Within AM05, ScAlN2 (P3m1) is found to have a theoretical smallest valence-to-conduction band gap at the same k-point of 3.158 eV.
Within PET-MAD-S 1.6 (machine-learned potential), ordered Cd0.5Zn0.5O (Cm, no. 8) ((001)-plane biaxial strain: -2%) is found to have an E_strained − E_unstrained of 2.527 meV per atom and an average in-plane stress (tensile positive) of -1.489 GPa.
LaNi2SnGe (I4mm) was studied in PET-OMat-S (machine-learned potential), where its cell volume per atom equals 19.3 Å³ per atom.
HfVSSe3 (P3m1, no. 156) was studied in PBE+D3(BJ), where its cell volume per atom equals 21.1 Å³ per atom.
ordered InGa0.5Al0.5O3 (R3, no. 146) ((11-20)-plane biaxial strain: -0.75%) was studied in PBEsol, where its a-axis length equals 5.187 angstrom, its lattice parameter c equals 13.49 angstrom, its mass density equals 6.650 g cm⁻³, its mean nearest-neighbour distance equals 1.952 angstrom, its shortest Al nearest-neighbour distance equals 1.884 angstrom and its maximum first-shell Al–neighbour separation r_max equals 1.992 angstrom.
GeAs2S2Te2 (I-4m2, no. 119) was studied in PBE, where its E_f equals 0.14 eV/atom.
Within PW91, ordered In0.5Ga0.5Sb (P3m1, no. 156) (remark: doubtful: it includes the strain energy of another functional's geometry) is found to have an E_f of -0.10 eV/atom.
magnesium metagermanate (MgGeO3) (R32, no. 155) ((11-20)-plane biaxial strain: -1.6%) was studied in r2SCAN, where its a-axis length equals 4.946 angstrom, its lattice parameter c equals 13.14 angstrom, its mass density equals 5.120 g cm⁻³, its mean nearest-neighbour distance equals 1.909 angstrom, its shortest Mg nearest-neighbour distance equals 1.955 angstrom and its maximum first-shell Mg–neighbour separation r_max equals 2.181 angstrom. In experiments on unstrained MgGeO3 (ilmenite, R-3), the density is 4.97 g/cm³.
WMoTe4 (P-3m1) was studied in PBE, where its effective mass of electrons equals 0.53 m0.
Within PBE+D3(BJ), GeSSe (P3m1) is found to have an a-axis length of 3.509 angstrom, a lattice parameter c of 5.842 angstrom, a mass density of 4.896 g cm⁻³ and a mean nearest-neighbour distance of 2.480 angstrom. In experiments on GeSSe (β), the density is 3.6 g/cm³ (phase obtained by shock compression).
MoTi3N2 (Imm2, no. 44) (uniaxial [010] strain of -0.75%) was studied in r2SCAN, where its a-axis length equals 4.183 angstrom, its b-axis lattice constant equals 4.148 angstrom, its lattice parameter c equals 8.591 angstrom, its mass density equals 5.961 g cm⁻³, its mean nearest-neighbour distance equals 2.027 angstrom and its shortest N nearest-neighbour distance equals 1.984 angstrom.
Within PBEsol, spinel hafnium(IV) nitride is found to have a cell volume per atom of 12.9 Å³ per atom. In experiments on Hf3N4 (I-43d), the volume is 10.75 Å³/atom (diffraction).
PtCoRuSi6 (Imm2, no. 44) was studied in LAK (remark: doubtful: it includes the strain energy of another functional's geometry), where its E_f equals -0.25 eV/atom.
AgNi4Co3 (P2/m, no. 10) (keeping the Co3Ni4Cu lattice) was studied in PBE, where its mean nearest-neighbour distance equals 2.423 angstrom and its mean Ag-site bond distance (CN = 12) equals 2.518 angstrom.
TiGaO3 (R-3, no. 148) was studied in PBE, where its average DOS within approximately ±0.2 eV of the Fermi level equals 0.595 states/eV per atom.
ordered In0.5GaAl0.5O3 (R3, no. 146) was studied in r²SCAN+D3(BJ), where its theoretical electronic band gap equals 3.06 eV.
In3Lu (Pm-3m, no. 221) (-3.6% biaxial strain in (001), no Poisson relaxation) was studied in LDA (remark: doubtful), where its Fermi velocity averaged over the Fermi surface equals 6.853 10⁵ m/s.
ZrNb2O6 (Immm, no. 71) ((001)-plane biaxial strain: -1.5%) was studied in SevenNet-l3i5 (machine-learned potential), where its E_strained − E_unstrained equals 4.372 meV per atom and its average in-plane stress (tensile positive) equals -4.350 GPa.
Within MACE-MPA-0 (machine-learned potential), RhPd (P4/mmm) (-1.2% uniaxial strain along [110]) is found to have a lowest q = 0 optical phonon frequency ν_opt (minus sign if imaginary) of 135.5 1/cm.
Within PBE+U, V2LiF7 (C2/c, no. 15) is found to have an a-axis length of 17.56 angstrom, a b-axis lattice constant of 4.929 angstrom, a lattice parameter c of 5.596 angstrom and an angle β between the conventional lattice vectors a and c of 91.80 degrees.
CuNiCo2 (I4/mmm, no. 139) was studied in AM05, where its average DOS within approximately ±0.2 eV of the Fermi level equals 1.178 states/eV per atom, its Fermi velocity averaged over the Fermi surface equals 2.637 10⁵ m/s, its degree of spin polarisation around EF equals -71.32 % and its largest atomic spin magnetic moment equals 1.585 μ_B.
Within PBEsol, ordered Ga0.75Al0.25As (Pm, no. 6) (+2% biaxial strain in (001), no Poisson relaxation) is found to have a theoretical electronic band gap of 0.45 eV. Measurements on Ga0.75Al0.25As (alloy, F-43m) find a band gap of 1.81 eV (film, 300 K, direct, reflectivity).
iron (Fe) (Fm-3m, no. 225) was studied in rVV10 (remark: doubtful), where its average DOS within approximately ±0.2 eV of the Fermi level equals 1.737 states/eV per atom, its Fermi velocity averaged over the Fermi surface equals 3.569 10⁵ m/s, its Voigt–Reuss–Hill shear modulus equals 172.8 GPa, its VRH-averaged elastic modulus E equals 432.7 GPa, its elastic constant C11 equals 428.7 GPa and its elastic constant C12 equals 221.4 GPa. Experiment gives Fe (phase not stated) a Young's modulus of 204.96 GPa (polycrystal, cold rolled). Experiment gives Fe (α, Im-3m) a shear modulus of 82 GPa (293 K).
Within MACE-MPA-0 (machine-learned potential), NiCu2 (I4/mmm) is found to have a cell volume per atom of 11.6 Å³ per atom.